Simulation summary

1. SiC (space group Imm2), -3% biaxial strain in the (001) plane: PET-OMat-S (machine-learned potential) volume 10.6 Å³/atom; vs measured: unstrained SiC (R3m): volume 10.34 Å³/atom (diffraction)
2. RuCoPtSi6 (space group Cmmm): MACE-MPA-0 (machine-learned potential) bulk modulus 150 GPa
3. RuCoNiAl3 (space group P4mm), on the lattice of RuIrNiAl3: DFT (PBE) net moment 0.02 μB/atom
4. Cu2ZnGeSe4 (space group I-4), -0.75% biaxial strain in the (001) plane: PET-OMat-S+D3(BJ) (machine-learned potential) volume 21.5 Å³/atom; vs measured: unstrained Cu2ZnGeSe4 (I-42m): volume 21.73 Å³/atom (diffraction)
5. InS (space group P63/mmc), started as wurtzite: PBE+D3(BJ) energy of formation -0.40 eV/atom; vs measured: InS (Pnnm): formation enthalpy -33 kcal/mol (298 K)
6. Mo3ReS8 (space group P-6m2): DFT (PBE) (remark: doubtful: it includes the strain energy of another functional's geometry) energy of formation -0.71 eV/atom
7. In4Al2P3Sb3 (space group P3m1): DFT (PBEsol) energy of formation -0.13 eV/atom
8. Li5BiO (space group F-43m): PBE0@PBE theoretical band gap 1.32 eV
9. HfTa2 (space group Fd-3m): DFT (PBEsol) volume 19.4 Å³/atom
10. Ru4Ge3C (space group R3), +0.5% uniaxial strain along [0001]: PET-OMat-S (machine-learned potential) lowest optical phonon at the zone centre (negative if imaginary) 104.7 cm⁻¹
11. stumpflite (PtSb): r2SCAN meta-GGA volume 20.9 Å³/atom; vs measured: volume 20.20 Å³/atom (diffraction)
12. Ti3SeS2 (space group Cm): r2SCAN meta-GGA (remark: doubtful) density of states within about 0.2 eV of the Fermi level 0.161 states/eV per atom
13. BaSrHf2O6 (space group P4/mmm), -1% uniaxial strain along [010]: HSE06 hybrid DFT theoretical smallest direct gap 5.383 eV
14. SnGe (space group P6_3mc): r2SCAN meta-GGA volume 28.8 Å³/atom
15. Ga2SbAs (space group P-4m2): DFT (PBE) (remark: doubtful: it includes the strain energy of another functional's geometry) energy of formation -0.21 eV/atom
16. orthorhombic lithium indium selenide: PBE0@PBE theoretical band gap 3.12 eV; vs measured: band gap 2.86 eV (orthorhombic, direct)
17. Pb2ZrSnO6 (space group R3m): DFT-LDA hole mass (harmonic mean over directions) 0.811 m_e
18. Ce2ZrO6 (space group Immm): HSE03 theoretical band gap 3.26 eV
19. InGa2AlS6 (space group R3): SevenNet-l3i5 (machine-learned potential) (remark: without LO-TO splitting) top optical phonon 348 cm-1
20. AlSb (aluminum antimonide) (space group F-43m), at 1.5 GPa: PBE0@PBE theoretical band gap 2.35 eV; vs measured: AlSb (F-43m) at ambient pressure: band gap 1.63 eV (300 K, bulk)
21. Fe3CoNi2 (space group C2/m), +3% biaxial strain in the (001) plane, other dimensions held: EAM (force field) energy relative to the unstrained cell 18.58 meV/atom, mean in-plane stress, positive in tension 8.163 GPa
22. Ga5AlN6 (space group R3), -1% uniaxial strain along [0001]: r2SCAN meta-GGA mean electron mass 0.21 m_e
23. CaGa2P2 (space group P63/mmc): HSE06@PBE theoretical band gap 0.76 eV
24. Fe2PI (space group P-6m2): PET-OMat-S (machine-learned potential) energy of formation 0.06 eV/atom
25. polydymite (trinickel tetrasulfide): DFT (PBE) (remark: doubtful: it includes the strain energy of another functional's geometry) energy of formation -0.37 eV/atom; vs measured: formation enthalpy -301.2 kJ/mol, or -0.446 eV/atom (298 K)
26. LaAl2BO6 (space group R32): DFT (PBE) hole mass (harmonic mean over directions) 1.605 m_e
27. InBN2 (space group Cm), +3% uniaxial strain along [010], other dimensions held: DFT-LDA energy relative to the unstrained cell 15.85 meV/atom, uniaxial stress, positive in tension 14.75 GPa
28. rock-salt cadmium(II) oxide: r2SCAN+rVV10 (remark: doubtful) density of states within about 0.4 eV of the Fermi level 0.025 states/eV per atom
29. Sn3Sb (space group Pmmm): r2SCAN meta-GGA energy of formation 0.10 eV/atom
30. MgO (space group P42/mnm): mBJ theoretical smallest direct gap 5.707 eV; vs measured: MgO (Fm-3m): band gap 7.7 eV (direct, optical)
31. MnNbS4 (space group P-6m2): r2SCAN meta-GGA (remark: not the ground state) density of states within about 0.2 eV of the Fermi level 0.385 states/eV per atom, spin polarisation near the Fermi level -15.40 %, largest spin moment on one atom 3.142 μB
32. ZrTaW2Si8 (space group C222), -3% uniaxial strain along [100]: WC (remark: doubtful: it includes the strain energy of another functional's geometry) energy relative to the unstrained cell 9.348 meV/atom